Computed values

1. SnSiO4 (space group P21), +1.5% uniaxial strain along [001], other dimensions held: PBEsol calculated minimum direct band gap 3.118 eV
2. La2ScAlO6 (space group P4/mmm): r2SCAN calculated minimum direct band gap 3.405 eV
3. BaCl2 (space group P-62m), -1% uniaxial strain along [11-20]: HSE06@PBE calculated minimum direct band gap 5.842 eV
4. InGaTe2 (space group R3m): PBE (remark: doubtful: the gap is so narrow that the bands may be crossed or inverted) calculated minimum direct band gap 0.123 eV
5. InGa3SeS3 (space group P3m1), -0.8% biaxial strain in the (0001) plane: GW (G0W0@PBE) calculated minimum direct band gap 2.231 eV
6. hexagonal BN, +1.5% biaxial strain in the (0001) plane: HSE06@PBE calculated minimum direct band gap 4.737 eV; vs measured: BN (hexagonal (layered), P63/mmc): smallest direct gap = 6.42 eV (film, 300 K, photocurrent excitation spectroscopy)
7. AlBN2 (space group P3m1): GW (G0W0@PBE) calculated minimum direct band gap 6.468 eV
8. β-quartz GeO2 (space group P6222): r2SCAN calculated minimum direct band gap 3.991 eV; vs measured: GeO2 (rutile, P42/mnm): band gap = 4.68 eV
9. BAl3As4 (space group Amm2): LAK calculated minimum direct band gap 0.973 eV
10. Mg2CdZn3O6 (space group Cm): PBEsol calculated minimum direct band gap 0.871 eV
11. Zn3HgSe4 (space group Pm): HSE06@PBE calculated minimum direct band gap 1.464 eV
12. greenockite (CdS), -1% uniaxial strain along [11-20]: HSE06@PBE calculated minimum direct band gap 2.097 eV; vs measured: unstrained CdS (P63mc): band gap = 2.5 eV
13. HfTi2O6 (space group P-3m1), on the lattice of HfZr2O6: PBEsol calculated minimum direct band gap 1.524 eV
14. Rb3Cl2Br (space group P-3m1): optB88-vdW calculated minimum direct band gap 4.701 eV
15. Li4H3O3I (space group P21/m): HSE06@PBE calculated minimum direct band gap 5.470 eV
16. CuTaO3 (space group Cmcm): HSE06 calculated minimum direct band gap 2.620 eV; vs measured: CuTaO3 (R-3c): band gap = 2.23 eV (powder, diffuse reflectance)
17. α-GaN, -2.4% uniaxial strain along [1-100]: HSE06@PBE calculated minimum direct band gap 3.161 eV; vs measured: unstrained GaN (wurtzite, P63mc): band gap = 3.4 eV (optical)
18. 4H-SnS2 (space group P63mc): GW (G0W0@PBE) calculated minimum direct band gap 2.233 eV; vs measured: SnS2 (CdI2 type (C6), P-3m1): smallest direct gap = 2.88 eV (direct transition, optical absorption)
19. HfO2, 2D sheet: HSE06@PBE calculated minimum direct band gap 5.169 eV
20. BaTiO2S (space group P4/mmm): GW (G0W0@PBE) calculated minimum direct band gap 1.724 eV
21. Ge2Si3C5 (space group P3m1): PW91 calculated minimum direct band gap 3.246 eV
22. PdPtS4O10 (space group P-1), on the lattice of PdPtSe4O10: HSE06@PBE calculated minimum direct band gap 2.485 eV
23. Si3H (space group P-3m1), -2% biaxial strain in the (0001) plane: PBEsol0 calculated minimum direct band gap 3.173 eV
24. GeSiO4 (space group I41md): r2SCAN0 calculated minimum direct band gap 6.377 eV
25. Cs2Pt (space group P63/mmc): HSE06 calculated minimum direct band gap 2.577 eV
26. Y6ScInN8 (space group C2/m), +4.5% uniaxial strain along [100], other dimensions held: r2SCAN calculated minimum direct band gap 1.049 eV
27. PbHgSSe (space group P3m1), at 2 GPa: HSE06 calculated minimum direct band gap 1.001 eV
28. Mg6ZnO7 (space group R-3m): mBJ calculated minimum direct band gap 5.387 eV
29. hexagonal La2O3 (space group P-3m1): GW (G0W0@PBE) calculated minimum direct band gap 5.604 eV; vs measured: La2O3 (C-form, Ia-3): optical gap = 5.6 eV (film, onset of strong absorption, UV absorption edge)
30. wurtzite AlSb: GW (G0W0@PBEsol) calculated minimum direct band gap 1.601 eV; vs measured: AlSb (zincblende, F-43m): smallest direct gap = 2.39 eV (at zone centre, extrapolated to 0 K)
31. CdHF (space group F-43m): HSE06@PBE calculated minimum direct band gap 3.444 eV
32. HfS2 (space group P63mc): HSE06@PBE calculated minimum direct band gap 2.893 eV